Calculated properties

crystal  space group  method  result  expt.
Rb2PtSe2  Immm  GGA-PBE  cell volume per atom 30.5 Å^3/atom  -
tetragonal BaNi₂F₆  P4/mmm  r2SCAN linear response, mean field  mean-field T_N from linear-response exchange constants 351 K  -
1T-Sc₂CCl₂  -  r²SCAN  ρ_calc 3.06 g/cm^3; formation energy ΔE_cp relative to the most competing phases -61 meV per atom; E_coh per atom 5.48 eV per atom  -
trigonal lithium hexathiohypodiphosphate  P3̄1m  r2SCAN+rVV10  cell volume per atom 17.2 Å^3/atom  Li4P2S6 (P321): volume 17.53 Å³/atom (298 K, diffraction)